Calculations on neutral carbon in an interstitial position (C(i)) in RuCuAl4 (P4/mmm, #123) (supercell of 24 atoms) with LAK yield a D(E) averaged from about 0.4 eV below to about 0.4 eV above E_F of 0.301 states/eV per atom.

With PBEsol, we obtain for a neutral magnesium vacancy (V(Mg)) in MgCd2ZnS4 (P3m1, #156) (supercell of 32 atoms) (remark: doubtful: the moment doesn't fit the electron count, so bands are partly filled on this k-mesh) a theoretical max. energy gap near E_F of 1.465 eV and a theoretical electronic gap between occupied and empty levels of 0.000 eV.

With PBE, we obtain for the L11 NiCu (10-10) surface (film 5.8 angstroms in thickness) a D(E) averaged from about 0.2 eV below to about 0.2 eV above E_F of 1.084 states/eV per atom and a maximum local spin moment of 0.641 μ_B.

Calculations on vanadium on the titanium site in pre-perovskite PbTiO3 (25% V substitution) with PBE yield a cell length a of 12.62 Å, a c-axis length of 3.803 Å, an average bond length at the dopant site (4 nearest neighbors) of 1.882 Å and a lattice volume change on a per-atom basis of -0.959 %.

Calculations on a neutral S vacancy (next to 2 Hf and 1 Nb) in a sheet of HfNbS4 (under +1% of biaxial strain in its plane, 36-atom cell, from the pure elements) with LDA (remark: doubtful: it includes the strain energy of another functional's geometry) yield a defect formation energy of 2.7 eV.

With PET-MAD-S 1.6 (machine-learned potential), we obtain for GaP a mean atomic volume of 20 Å³/atom. As measured, it has a volume of 20.24 Å³/atom (diffraction).

With PBEsol, we obtain for a neutral Pt vacancy (11-fold site) in Ti3Pt2Pd3Si8 (Pm) (32-atom cell) a D(E) averaged from about 0.4 eV below to about 0.4 eV above E_F of 0.510 states/eV per atom.

Calculations on a neutral oxygen vacancy (V(O)) (next to 1 Hf, 1 O and 2 Si) in HfTiSi2O8 (Cmmm, #65) (supercell of 24 atoms) with PBE yield a theoretical max. energy gap near E_F of 1.731 eV and a theoretical electronic gap between occupied and empty levels of 0.207 eV.

Calculations on a sheet of WMoS2Te2 (Cm) (1 layer) with r2SCAN+D3(BJ) yield an orientationally averaged effective hole mass (harmonic average) of 0.522 m_e.

Calculations on Ag2In3 (P-3m1, #164) with PW91 yield a D(E) averaged from about 0.2 eV below to about 0.2 eV above E_F of 0.397 states/eV per atom.

With revTPSS, we obtain for a (110) slab of InAs (thickness ≈ 9 Å, Sb substituted for the outermost As) an EA of 3.8 eV.

Calculations on the gamma-CuTi-type TiAg (110) surface (film 4.1 angstroms in thickness) with PBEsol yield a D(E) averaged from about 0.2 eV below to about 0.2 eV above E_F of 1.279 states/eV per atom.

With PBEsol, we obtain for neutral lithium in an interstitial position (Li(i)) in alpha-quartz SiO2 (27-atom supercell, O-rich conditions) a defect formation energy of 1.3 eV.

With PBEsol, we obtain for HfGeO4 (I41/a) a cell length a of 4.867 Å, a c-axis length of 10.48 Å, a density of 8.432 g/cm³, a mean nearest-neighbor separation of 1.849 Å and a shortest interatomic distance of 1.793 Å. As measured, HfGeO4 (I41/a) has a = 4.85, c = 10.5 Å (scheelite).

With HSE06, we obtain for a (11-20) slab of InGaNAs (~8 Å thick, indexed on the ordered crystal's axes, outermost As replaced by Sb) a theoretical bandgap energy of 1.0 eV.

With PET-OMat-S (machine-learned potential), we obtain for Fe3NiSbAs7 (Pm) an enthalpy of formation of -0.2 eV per atom.

With r2SCAN, we obtain for the Co2NiSi6 (100) surface (I4/mmm, #139) (film 5.6 angstroms in thickness) an electronic DOS g(E_F) of 0.441 states/eV per atom.

With PET-OMat-S (machine-learned potential), we obtain for the vacancy-ordered double perovskite Cs2SnCl6 (111) surface (film 17.9 angstroms in thickness) a surface energy per unit area of 0.0 J m-2.

With PBEsol, we obtain for a sheet of HfPt3S3Te2Se3 (remark: doubtful) an ionization potential of 4.9 eV.

With PBE+D3(BJ), we obtain for TaWSe4 (P-6m2, #187) a cell length a of 3.351 Å and a c-axis length of 12.68 Å.

Calculations on the ordered Mg0.25Zn0.75O (11-20) surface (R3m, #160) (film 6.5 angstroms in thickness) with LDA yield an EA of 4.5 eV.

With PET-OMat-S (machine-learned potential), we obtain for a neutral germanium vacancy (V(Ge)) (site 3 of 3) in Ge3Si11 (Cm, #8) (56-atom supercell, Ge-rich conditions) a defect formation energy of 3.4 eV.

Calculations on Al2BN3 (Cmc2_1, #36) with MACE-MPA-0 (machine-learned potential) yield a mean atomic volume of 9 Å³/atom.

With PET-OMat-S (machine-learned potential), we obtain for a neutral palladium vacancy (V(Pd)) in L12 Pd3Fe (32-atom supercell, Pd-rich conditions) a defect formation energy of 1.6 eV.